Calculated properties

Calculations on La2Pt4ZnAg3 (C222) (+2% biaxial strain in the (100) plane) with r²SCAN yield a cell parameter a of 5.542 Å, a b lattice parameter of 13.10 Å, a lattice constant c of 5.753 Å, a calculated density of 11.51 g/cm3, an average nearest-neighbour interatomic distance of 2.771 Å and a d_min(Zn–first shell) of 2.681 Å.
Calculations on K2TiTeO6 (Fm-3m, No. 225) with r²SCAN yield a cell parameter a of 7.815 Å, a calculated density of 4.866 g/cm3 and an average nearest-neighbour interatomic distance of 2.100 Å.
Calculations on gupeiite (triiron silicide) with r²SCAN yield a cell parameter a of 5.625 Å, a calculated density of 7.299 g/cm3, an average nearest-neighbour interatomic distance of 2.436 Å, a d_min(Fe–first shell) of 2.436 Å and a maximum first-shell bond length around iron of 2.436 Å. In the lab, it shows a = 5.64 Å and a density of 7.182 g/cm³ (D0_3, X-ray).
With PBEsol, we obtain for SnGe4Se2Te3 (Cm, No. 8) a cell parameter a of 7.317 Å, a b lattice parameter of 4.123 Å, a lattice constant c of 16.98 Å, a calculated density of 6.212 g/cm3, an average nearest-neighbour interatomic distance of 2.753 Å and a conventional-cell β of 97.49 deg.
With r²SCAN, we obtain for NaAlSnTeSe3 (P1, No. 1) a cell parameter a of 6.518 Å, a b lattice parameter of 6.716 Å, a lattice constant c of 6.845 Å, a calculated density of 4.003 g/cm3, an average nearest-neighbour interatomic distance of 2.521 Å and a d_min(Sn–first shell) of 2.551 Å.
Calculations on Sc3InAlN5 (Imm2, No. 44) with r²SCAN yield a cell parameter a of 3.145 Å, a b lattice parameter of 4.493 Å, a lattice constant c of 15.66 Å, a calculated density of 5.204 g/cm3 and an average nearest-neighbour interatomic distance of 2.170 Å.
With r²SCAN, we obtain for CdZn3Sn2O8 (R-3m, No. 166) a cell parameter a of 6.215 Å, a lattice constant c of 15.20 Å, a calculated density of 6.603 g/cm3 and an average nearest-neighbour interatomic distance of 2.023 Å.
With r²SCAN, we obtain for orthorhombic zirconium molybdate a cell parameter a of 5.908 Å, a b lattice parameter of 7.341 Å, a lattice constant c of 9.195 Å, a calculated density of 3.423 g/cm3, an average nearest-neighbour interatomic distance of 1.782 Å and a d_min(Zr–first shell) of 2.051 Å. Experiment gives it a = 5.879, b = 7.329, c = 9.13 Å (295 K, powder X-ray diffraction, on the paper's own axes). Experiment gives ZrMo2O8 (phase not stated) a density of 3.9 g/cm³.
With r²SCAN, we obtain for ordered TiSi0.5Ge0.5 (Pmmm, No. 47) a cell parameter a of 3.650 Å, a b lattice parameter of 3.764 Å, a lattice constant c of 4.439 Å, a calculated density of 5.348 g/cm3 and an average nearest-neighbour interatomic distance of 2.622 Å.
Calculations on Rb2KTcO4 (I-4, No. 82) (under 2.5 GPa pressure) with r²SCAN yield a cell parameter a of 6.349 Å, a lattice constant c of 7.419 Å, a calculated density of 4.131 g/cm3, an average nearest-neighbour interatomic distance of 2.144 Å, a d_min(Rb–first shell) of 2.722 Å and a maximum first-shell bond length around rubidium of 2.830 Å.
Calculations on CsClF6 (R-3m, No. 166) with r²SCAN (remark: doubtful: two programs disagree under PBEsol) yield a cell parameter a of 5.728 Å and a lattice constant c of 15.15 Å.
With r²SCAN, we obtain for MgZrNi2 (Fm-3m, No. 225) a cell parameter a of 6.208 Å, a calculated density of 6.465 g/cm3, an average nearest-neighbour interatomic distance of 2.688 Å, a d_min(Ni–first shell) of 2.688 Å and a maximum first-shell bond length around nickel of 2.688 Å.
Calculations on ordered In0.5Al0.5S (I4/mcm, No. 140) with r²SCAN yield a cell parameter a of 7.906 Å, a lattice constant c of 5.841 Å, a calculated density of 3.747 g/cm3 and an average nearest-neighbour interatomic distance of 2.423 Å.
Calculations on CaCo2Si2 (I4/mmm, No. 139) (-1.2% equibiaxial strain in (001)) with r²SCAN yield a cell parameter a of 3.819 Å, a lattice constant c of 9.979 Å, a calculated density of 4.885 g/cm3, an average nearest-neighbour interatomic distance of 2.391 Å, a d_min(Si–first shell) of 2.236 Å and a maximum first-shell bond length around silicon of 2.236 Å. Experimentally, unstrained CaCo2Si2 (I4/mmm) has a = 3.916, c = 9.918 Å (X-ray diffraction).
With r2SCAN+D3(BJ), we obtain for 1T-ZrTe2 (P-3m1) a cell parameter a of 3.986 Å, a lattice constant c of 6.708 Å, a calculated density of 6.233 g/cm3, an average nearest-neighbour interatomic distance of 2.902 Å, a d_min(Zr–first shell) of 2.902 Å and a maximum first-shell bond length around zirconium of 2.902 Å. Experiment gives it a = 3.95 Å (CdI2 type) and a density of 6.38 g/cm³.
Calculations on MgLaNi2Si2 (P-3m1, No. 164) with r²SCAN yield a cell parameter a of 4.094 Å, a lattice constant c of 7.008 Å, a calculated density of 5.497 g/cm3 and an average nearest-neighbour interatomic distance of 2.554 Å.
Calculations on SrInAs (P3m1, No. 156) with r²SCAN yield a cell parameter a of 4.321 Å, a lattice constant c of 5.605 Å, a calculated density of 5.082 g/cm3 and an average nearest-neighbour interatomic distance of 2.902 Å.
Calculations on ScIn2Ga2N5 (Imm2, No. 44) with r²SCAN yield a cell parameter a of 3.366 Å, a b lattice parameter of 3.372 Å, a lattice constant c of 23.94 Å, a calculated density of 5.918 g/cm3 and an average nearest-neighbour interatomic distance of 2.035 Å.
With HSE06+D3, we obtain for CNH6F (R3m, No. 160) (+0.5% equibiaxial strain in (0001)) a cell parameter a of 4.390 Å, a calculated density of 1.149 g/cm3, an average nearest-neighbour interatomic distance of 1.127 Å, a d_min(F–first shell) of 1.600 Å, a maximum first-shell bond length around fluorine of 1.600 Å and a relative change in the (0001) interplanar spacing of -0.521 %.
With r²SCAN, we obtain for In3BN4 (P-43m) a cell parameter a of 4.641 Å, a calculated density of 6.832 g/cm3, an average nearest-neighbour interatomic distance of 1.836 Å, a d_min(B–first shell) of 1.642 Å and a maximum first-shell bond length around boron of 1.642 Å.
Calculations on La2PtAuZn4 (Amm2, No. 38) with r²SCAN yield a cell parameter a of 7.065 Å, a b lattice parameter of 4.539 Å, a lattice constant c of 10.06 Å, a calculated density of 9.588 g/cm3 and an average nearest-neighbour interatomic distance of 2.740 Å.
With r²SCAN, we obtain for Ba2CuAgGe6 (Amm2) a cell parameter a of 6.515 Å, a b lattice parameter of 6.542 Å, a lattice constant c of 10.38 Å, a calculated density of 6.620 g/cm3 and an average nearest-neighbour interatomic distance of 2.724 Å.
Calculations on MnPdNi2 (C2/m, No. 12) with r²SCAN yield a cell parameter a of 5.224 Å, a b lattice parameter of 5.228 Å, a lattice constant c of 3.653 Å, a calculated density of 9.278 g/cm3, an average nearest-neighbour interatomic distance of 2.598 Å and an average distance from Pd to its 12 nearest neighbors of 2.603 Å.
Calculations on Pb3CdSnS5 (R3m, No. 160) (uniaxial strain ε = -0.5% along [0001]) with HSE06 yield a cell parameter a of 4.131 Å, a lattice constant c of 50.27 Å, a calculated density of 6.793 g/cm3, an average nearest-neighbour interatomic distance of 2.889 Å, a d_min(Sn–first shell) of 2.896 Å and a maximum first-shell bond length around tin of 2.907 Å.
Calculations on Ta2FeCoNi4 (Cmmm, No. 65) with r²SCAN yield a cell parameter a of 5.081 Å, a b lattice parameter of 7.540 Å, a lattice constant c of 5.088 Å, a calculated density of 12.12 g/cm3 and an average nearest-neighbour interatomic distance of 2.534 Å.
With PBEsol, we obtain for Ga2Al2In3P7 (Imm2, No. 44) a cell parameter a of 3.977 Å, a b lattice parameter of 27.87 Å, a lattice constant c of 5.634 Å, a calculated density of 4.013 g/cm3 and an average nearest-neighbour interatomic distance of 2.401 Å.
Calculations on AgSnGaF6 (P312, No. 149) (-2% equibiaxial strain in (11-20)) with r²SCAN yield a cell parameter a of 5.670 Å, a lattice constant c of 4.739 Å, a calculated density of 5.022 g/cm3, an average nearest-neighbour interatomic distance of 1.995 Å, a d_min(Ga–first shell) of 1.872 Å and a maximum first-shell bond length around gallium of 1.942 Å.
Calculations on AgI (Fm-3m) with r²SCAN yield a cell parameter a of 6.126 Å, a calculated density of 6.783 g/cm3, an average nearest-neighbour interatomic distance of 3.063 Å and an average distance from I to its 6 nearest neighbors of 3.063 Å. As measured, AgI (phase not stated) has a density of 5.68 g/cm³ (298 K).
Calculations on CdP2 (Pna21) (-1% uniaxial strain along [010]) with r²SCAN yield a cell parameter a of 9.964 Å, a b lattice parameter of 5.378 Å, a lattice constant c of 5.219 Å, a calculated density of 4.141 g/cm3, an average nearest-neighbour interatomic distance of 2.298 Å and a d_min(Cd–first shell) of 2.551 Å. In the lab, CdP2 (Pna21) shows a = 9.9, b = 5.408, c = 5.171 Å (diffraction, on the paper's own axes). In the lab, unstrained CdP2 (α, Pna21) shows a density of 4.19 g/cm³ (single crystal, directly measured density).
With r2SCAN+D3(BJ), we obtain for ordered TiS1.25Te0.75 (P3m1, No. 156) (uniaxial strain ε = +2.4% along [11-20]) a cell parameter a of 3.528 Å, a lattice constant c of 24.77 Å, a calculated density of 4.503 g/cm3, an average nearest-neighbour interatomic distance of 2.524 Å, a d_min(Te–first shell) of 2.718 Å and a maximum first-shell bond length around tellurium of 2.793 Å.
With r²SCAN, we obtain for calcium scandate (Cmcm, No. 63) a cell parameter a of 3.111 Å, a b lattice parameter of 10.28 Å, a lattice constant c of 10.36 Å, a calculated density of 3.888 g/cm3 and an average nearest-neighbour interatomic distance of 2.112 Å. In the lab, CaSc2O4 (Pnma) shows a density of 3.89 g/cm³.
Calculations on TiCoSi (P-62m, No. 189) with r²SCAN yield a cell parameter a of 5.971 Å, a lattice constant c of 3.705 Å, a calculated density of 5.875 g/cm3 and an average nearest-neighbour interatomic distance of 2.398 Å.